DFT results

alpha-silicon nitride [P31c], +1.5% uniaxial strain along [1-100], other dimensions held / GFN1-xTB (tight binding) / computed E_gap: 4.99 eV [experiment: unstrained Si3N4 (P31c): optical gap = 5.6 eV (powder, diffuse reflectance edge)]
Mn2Zn2Ga2O7 [P63/mmc] / PBE+U / E_form: -1.96 eV per atom
Cs2SeBrF6 [Fm-3m] / PET-MAD-S 1.6 (machine-learned potential) / lowest zone-center optical phonon frequency (negative if imaginary): -38.11 cm^-1
InScN2 [P3m1], on the lattice of InGaN2 / DFT-LDA / effective mass of electrons: 0.24 m0
cubic barium zirconate [Pm-3m], +2.4% uniaxial strain along [111], other dimensions held / revPBE (remark: without LO-TO splitting) / maximum zone-center phonon frequency (no LO-TO splitting): 448 cm^-1 [experiment: unstrained BaZrO3 (cubic perovskite, Pm-3m): highest zone-centre phonon = 516 cm⁻¹ (single crystal, infrared reflectivity with Kramers-Kronig analysis)]
CdHgSeTe [Pmm2] / PBE+D3(BJ) / E_form: -0.28 eV per atom
HfZrGe2O8 [Pmmm], +2% biaxial strain in the (001) plane, other dimensions held / DFT (PBE) / effective mass of electrons: 0.22 m0
lithium hexafluoroplatinate(IV) [P42/mnm] / mBJ (remark: doubtful) / effective mass of electrons: 2.82 m0
Mo2MnFe [P4/mmm] / MACE-MPA-0 (machine-learned potential) / Voigt–Reuss–Hill shear modulus: 55.20 GPa / Young's modulus (Voigt–Reuss–Hill average): 151.2 GPa / C11: 223.8 GPa / C12: 182.5 GPa / C13: 170.4 GPa / C33: 242.2 GPa
RuNiGe2 [P4/mmm] / DFT (PBEsol) / mean atomic volume: 13.0 Å³ per atom
CaCr2Nb2O9 [Aea2] / PBE+U / net magnetization: 0.43 μB per atom
half-Heusler TaFeSb [F-43m], +3% uniaxial strain along [110] / DFT (PBE) (remark: doubtful) / orientationally averaged effective hole mass (harmonic average): 0.954 m0